Computed values

V₂SiO₄ in No. 227 / r2SCAN+U / V/N 10.0 Å3/atom
double perovskite LiLa₂NbO₆ / HSE06 / V/N 12.9 Å3/atom
SrZnSnSe4 in I222 / r2SCAN+rVV10 / V/N 27.6 Å3/atom
Sr₆HfSe₈ in No. 225 / r2SCAN+rVV10 / V/N 31.1 Å3/atom
cubic Laves phase NbCo₂ / r2SCAN / V/N 13.0 Å3/atom; vs experiment: volume 12.95 Å³/atom (diffraction)
YIn(PO₄)₂ in No. 119 / r2SCAN / V/N 11.5 Å3/atom
TaFeGe in No. 62 / PBEsol / V/N 13.7 Å3/atom
Pd₃Te₈ in No. 148 / r2SCAN / V/N 25.6 Å3/atom
Na₆TeO₆ in No. 148 / r2SCAN / V/N 12.9 Å3/atom
Na₂SnTe₄ in No. 14 / r2SCAN / V/N 36.5 Å3/atom
Li₂B₂Se₅ in No. 15 / r2SCAN+rVV10 / V/N 18.3 Å3/atom; vs experiment: volume 18.25 Å³/atom (diffraction)
LiMnO₄·3H₂O in No. 186 / r2SCAN+rVV10 / V/N 8.7 Å3/atom
MnAl₂O₄ spinel / SCAN / V/N 9.8 Å3/atom
Gd2Ge2O7 in P1 / r2SCAN / V/N 13.0 Å3/atom; vs experiment: volume 13.02 Å³/atom (diffraction)
Ta3Si2 in P4/mbm / r2SCAN / V/N 15.6 Å3/atom
SrAs₂O₆ in No. 162 / r2SCANh / V/N 12.3 Å3/atom